First-principles data

We ran LC-ωPBE on argyrodite-type Ag7AsS6 (on the r2SCAN structure) and found that its calculated E_g is 6.29 eV.

When luberoite (Pt5Se4) is calculated with HSEsol, the formation energy from the elements is -0.46 eV/atom. In the lab, Pt5Se4 (P21/c) shows a formation enthalpy of -63.4 kcal/mol (298 K).

We ran PET-OMAD, harmonic, on a structure that the potential relaxed and DFT didn't on BiCu3S3 (P212121) (remark: without LO-TO splitting) and found that its highest Γ-point phonon frequency is 361 1/cm. Measurements on BiCu3S3 (P212121) find a highest zone-centre phonon of 331 cm⁻¹ (film, Raman).

When RbY(TeO3)2 (Pnma) (on the r2SCAN structure) is calculated with r2SCAN0, the calculated lowest direct bandgap is 5.24 eV.